At the HSE level, a neutral Mn antisite on the Zn site (Mn(Zn)) in Zr₂MnZn (P4/mmm) (periodic cell with 32 atoms) shows a density of states within about 0.4 eV of the Fermi level of 0.576 states/eV per atom. According to GGA-PBEsol, Sr at the Nb position (Sr(Nb)) in 211 MAX phase Nb₂AlC (1 of 16 replaced) has a density of states within about 0.4 eV of the Fermi level of 0.376 states/eV per atom. At the GGA-PBEsol level, L10 CoPt (P4/mmm) shows a density of states within about 0.4 eV of the Fermi level of 1.171 states/eV per atom, a spin polarisation near the Fermi level of -53.82 % and a largest spin moment on one atom of 1.864 μB. As measured, it has an ordered moment of 1.7 μB (for Co, on a powder). According to HSE, Al substituting for Co in Ti2CoIn (P-1) (1 in 6) (remark: doubtful: the average over energy may be far from the value at the Fermi level itself, and can even change the other way) has a density of states within about 0.4 eV of the Fermi level of 0.491 states/eV per atom. At the vdW-DF-C09 level, a neutral Se interstitial (Seᵢ) in Y₈P₃Se₄S (R3̄m) (periodic cell with 32 atoms) shows a density of states within about 0.4 eV of the Fermi level of 0.321 states/eV per atom. At the HISS level, a neutral B interstitial (Bᵢ) in YPd₃AuB (P3̄1m) (periodic cell with 36 atoms) shows a density of states within about 0.4 eV of the Fermi level of 0.287 states/eV per atom. At the HSE level, Pb at the Al position (Pb(Al)) (site 2 of 5) in La₂AuAl₇ (P4mm) (1 of 28 replaced) shows a density of states within about 0.4 eV of the Fermi level of 0.333 states/eV per atom. At the r²SCAN level, BaMg₆AgAu₃ (Amm2) shows a density of states within about 0.4 eV of the Fermi level of 0.473 states/eV per atom and an energy of mixing from BaMg6Ag4 and BaMg6Au4 in the P-6m2 structure of -7.055 meV/atom. According to GGA-PBEsol, Co at the Ni position (Co(Ni)) in NiP₂ (Pnnm) (1 of 8 replaced) has a density of states within about 0.4 eV of the Fermi level of 0.212 states/eV per atom. According to r²SCAN, W at the Ta position (W(Ta)) in TaGe₂ (P3₂12) (1 of 9 replaced) has a density of states within about 0.4 eV of the Fermi level of 0.296 states/eV per atom. According to HSE, Nb₃O₂N (P4/mmm) has a density of states within about 0.4 eV of the Fermi level of 0.148 states/eV per atom. At the r²SCAN level, a neutral vacant vanadium site (Va(V)) in AgTlVF₆ (F4̄3m) (periodic cell with 36 atoms) shows a density of states within about 0.4 eV of the Fermi level of 0.665 states/eV per atom, a spin polarisation near the Fermi level of -18.41 %, a net spin moment of the cell of 1.009 μB and a largest spin moment on one atom of 0.238 μB. At the r²SCAN level, U₂CuAuSn₂ (P6̄m2) shows a density of states within about 0.4 eV of the Fermi level of 0.881 states/eV per atom, a spin polarisation near the Fermi level of 43.86 % and a largest spin moment on one atom of 2.451 μB. According to r²SCAN, a neutral vacant Si site (Va(Si)) (site 5 of 6) in GeSi₆C₆Sn (Cm) (periodic cell with 28 atoms) has a density of states within about 0.4 eV of the Fermi level of 0.031 states/eV per atom. At the SCAN level, Bi substituting for Sb in Sr2Au2Sb (Immm) (16.7% Bi) shows a density of states within about 0.4 eV of the Fermi level of 0.408 states/eV per atom. At the r²SCAN+rVV10 level, Mn at the Sc position (Mn(Sc)) in Sc₂Ru₃Ni (R3̄m) (1 of 8 replaced) shows a density of states within about 0.4 eV of the Fermi level of 0.766 states/eV per atom, a spin polarisation near the Fermi level of 2.30 %, a net spin moment of the cell of 4.834 μB and a largest spin moment on one atom of 4.239 μB. At the vdW-DF-cx level, S substituting for Br in WOBr2I2 (C2/m) (16.7% S) shows a density of states within about 0.4 eV of the Fermi level of 0.472 states/eV per atom. According to HSE, a neutral N interstitial (Nᵢ) in Nb₂Ge (I4/mcm) (periodic cell with 24 atoms) has a density of states within about 0.4 eV of the Fermi level of 0.495 states/eV per atom. According to HISS, a neutral vacant Zn site (Va(Zn)) (7-fold site) in Ca₃RhZn₃ (P1̄) (periodic cell with 28 atoms) has a density of states within about 0.4 eV of the Fermi level of 0.462 states/eV per atom. According to r²SCAN+rVV10, Ni at the Si position (Ni(Si)) in Ta₃Si₂ (P4/mbm) (1 of 12 replaced) has a density of states within about 0.4 eV of the Fermi level of 0.401 states/eV per atom. At the HSE12s level, In substituting for Zn (site 1 of 2) in Mg8LaZn4 (I4/mmm) (1 in 16) (remark: doubtful) shows a density of states within about 0.4 eV of the Fermi level of 0.275 states/eV per atom. According to HSE, Al at the Sn position (Al(Sn)) (5-fold site) in Sr₂Rh₄ZnSn₃ (P4̄m2) (with 8.33% aluminum) has a density of states within about 0.4 eV of the Fermi level of 0.353 states/eV per atom. At the HISS level, In₆Sn (R3̄) (remark: doubtful) shows a density of states within about 0.4 eV of the Fermi level of 0.455 states/eV per atom. According to GGA-PBEsol, Sc substituting for Ti in Ti2Nb3Ge3 (P63/mcm) (1 in 8) (remark: doubtful: the cells may differ in a second way, such as a distortion that only some of them made, so their differences needn't come from the stated change) has a density of states within about 0.4 eV of the Fermi level of 0.854 states/eV per atom.